{"formula": "Al3PAsSb", "sg": "P3m1", "case": "at 2 GPa", "xc": "HSE06@PBE", "calculated minimum direct band gap [eV]": 1.328}
{"formula": "Hf3TiO8", "sg": "P2/m", "xc": "PBE", "calculated minimum direct band gap [eV]": 2.283}
{"formula": "InGaSSe", "sg": "R3m", "case": "+1.6% biaxial strain in the (0001) plane", "xc": "GW (G0W0 from PBE)", "calculated minimum direct band gap [eV]": 1.153}
{"formula": "GeO₄Si", "sg": "P2₁", "xc": "PBE0@PBE", "calculated minimum direct band gap [eV]": 6.885}
{"formula": "C₇Ge", "sg": "P-43m", "xc": "PBEsol", "calculated minimum direct band gap [eV]": 2.293}
{"formula": "Na6AsPS4Se4", "sg": "P1", "case": "-0.5% biaxial strain in the (001) plane", "xc": "HSE06@PBE", "calculated minimum direct band gap [eV]": 1.943}
{"formula": "CuO₈Ta₃", "sg": "Pmmn", "xc": "PBEsol", "calculated minimum direct band gap [eV]": 0.395}
{"formula": "Mg₂Na₄S₃Se", "sg": "Fmm2", "case": "+3% [010] uniaxial strain", "xc": "WC", "calculated minimum direct band gap [eV]": 2.494}
{"formula": "paraelectric LiNbO₃", "case": "+1% (11-20) biaxial strain", "xc": "PBE0@PBE", "calculated minimum direct band gap [eV]": 5.146, "experimental value": "unstrained LiNbO3 (R3c): smallest direct gap 4.3 eV (single crystal, 298 K, direct transition)"}
{"formula": "AlGa₂P₃", "sg": "I-4m2", "case": "+2% (001) biaxial strain", "xc": "HSE06@PBE", "calculated minimum direct band gap [eV]": 2.176}
{"formula": "PbSSeZn", "sg": "R3m", "case": "in the PbCdSSe lattice", "xc": "WC", "calculated minimum direct band gap [eV]": 1.570}
{"formula": "Ga3Al5N8", "sg": "P3m1", "case": "P3m1 order with 38% unlike pairs", "xc": "WC", "calculated minimum direct band gap [eV]": 3.132}
{"formula": "AsGa₃P₂", "sg": "I-4m2", "case": "in the In₃P₂As lattice", "xc": "PBE0", "calculated minimum direct band gap [eV]": 0.542}
{"formula": "I₄PbSn", "sg": "R-3m", "xc": "HSE06", "calculated minimum direct band gap [eV]": 2.532}
{"formula": "MgO₂Zn", "sg": "P3m1", "xc": "PBEsol", "calculated minimum direct band gap [eV]": 1.549, "experimental value": "MgO2Zn (alloy, P63mc): band gap 4.5 eV (film)"}
{"formula": "NaLaZn2Cd2P4", "sg": "Pm", "xc": "HSE06@PBE", "calculated minimum direct band gap [eV]": 1.326}